Simulation summary

According to DFT (r2SCAN), tetragonal Au2MnGeS4 (I-4) (fixed Ag2MnGeS4 cell) has a magnetic moment of 0.0 Bohr magnetons per atom.

At the DFT-PBEsol level, stannite Ag2CoSnS4 (remark: not the ground state) shows a magnetic moment of 0.4 Bohr magnetons per atom.

At the AM05+SOC level, cubic ScMoFe4 (F-43m) shows a magnetic moment of 1.1 Bohr magnetons per atom.

At the DFT (LDA) level, tetragonal YMn2Si2 (I4/mmm) (fixed ScMn2Si2 cell) shows a magnetic moment of 0.6 Bohr magnetons per atom.

According to DFT (LDA), tetragonal MgFePt2 (P4/mmm) has a magnetic moment of 0.8 Bohr magnetons per atom.

According to r2SCAN+rVV10, Y3Co2Ga (P4/mmm) (-0.75% biaxial strain in the (001) plane) (remark: doubtful) has a magnetic moment of 0.2 Bohr magnetons per atom.

At the DFT-PBEsol level, CuAu-I-type MnNi shows a magnetic moment of 2.2 Bohr magnetons per atom.

As measured, CoMnO3 (ilmenite, R-3) has a saturation moment per atom of 0.14 μB (approximate, per formula unit). According to hybrid DFT (HSE06), CoMnO3 (R3) (remark: doubtful: the result may owe much to the strain of another method's geometry) has a magnetic moment of 0.4 Bohr magnetons per atom.

At the r2SCAN+rVV10 level, trigonal Mo5S2Se6Te2 (P3m1) (fixed Hf5S2Se6Te2 cell) shows a magnetic moment of 0.7 Bohr magnetons per atom.

According to LAK, orthorhombic TiAg (Pmma) ((010)-plane biaxial strain: +2.4%) has a magnetic moment of 0.7 Bohr magnetons per atom.

According to DFT (LDA), cubic AgNi (Pm-3m) has a magnetic moment of 0.1 Bohr magnetons per atom.

According to DFT (r2SCAN), tetragonal Au2TiAl (P4/mmm) has a magnetic moment of 0.3 Bohr magnetons per atom.

At the SOGGA level, tetragonal WCu2Ni (P4/mmm) (fixed WRu2Ni cell) shows a magnetic moment of 0.6 Bohr magnetons per atom.

At the rMS-RPBEl level, cubic Gd3ScO (Pm-3m) ((001)-plane biaxial strain: +2.4%) (remark: not the ground state) shows a magnetic moment of 4.5 Bohr magnetons per atom.

At the DFT (r2SCAN) level, D019 Ni3In (uniaxially strained by -2.4% along [1-100], zero transverse strain) shows a magnetic moment of 0.2 Bohr magnetons per atom.

According to LDA+SOC, triclinic MoN2F4 (P-1) has a magnetic moment of 0.3 Bohr magnetons per atom.

At the HSEsol level, trigonal SrRuTeO6 (P312) (uniaxially strained by -2.4% along [0001], zero transverse strain) shows a magnetic moment of 0.2 Bohr magnetons per atom.

According to hybrid DFT (HSE06), Ba2LaRuO6 (R-3) (+2% uniaxial strain along [0001], other dimensions held) (remark: not the ground state) has a magnetic moment of 0.3 Bohr magnetons per atom.

According to HISS, tetragonal MnZnO2 (P-4m2) has a magnetic moment of 1.2 Bohr magnetons per atom.

According to r2SCAN+rVV10, MnNiTe4 (P2/m) has a magnetic moment of 0.6 Bohr magnetons per atom.

Experiment gives Mn2CoSn (F-43m) a saturation moment per atom of 0.745 μB (polycrystal, 5 K, SQUID). At the PBEsol+SOC level, cubic Mn2CoSn (F-43m) shows a magnetic moment of 1.9 Bohr magnetons per atom.

According to DFT (LDA), RbFeSe2 (I-4m2) (remark: not the ground state) has a magnetic moment of 0.0 Bohr magnetons per atom.

According to HISS, hexagonal CrSnO2 (P6_3/mmc) (biaxially strained by +1.5% in the (11-20) plane, cell otherwise fixed) has a magnetic moment of 0.7 Bohr magnetons per atom.

According to r2SCAN+rVV10+SOC, 2H-vanadium ditelluride has a magnetic moment of 0.3 Bohr magnetons per atom.

At the DFT (r2SCAN) level, rhombohedral Ni2Ag3 (R-3m) shows a magnetic moment of 0.2 Bohr magnetons per atom.

According to TASK, orthorhombic FePtNi2 (F222) has a magnetic moment of 1.3 Bohr magnetons per atom.

At the r2SCAN+rVV10 level, tetragonal TiCuZn (P4mm) (fixed TiRhZn cell) shows a magnetic moment of 0.3 Bohr magnetons per atom.

According to DFT (r2SCAN), rhombohedral La2TiInO6 (R-3) has a magnetic moment of 0.1 Bohr magnetons per atom.

According to r2SCAN+D3(BJ), tetragonal Sc2NbVSi2 (P-4m2) (remark: doubtful) has a magnetic moment of 0.2 Bohr magnetons per atom.

According to DFT (r2SCAN), NbMn4Pb (F-43m) has a magnetic moment of 2.2 Bohr magnetons per atom.

At the TASK level, tetragonal CoPd3Ni4 (P4/mmm) shows a magnetic moment of 0.8 Bohr magnetons per atom.

According to r2SCAN+rVV10, MgFe2O3 (C2/m) (at 3 GPa) (remark: not the ground state) has a magnetic moment of 0.0 Bohr magnetons per atom.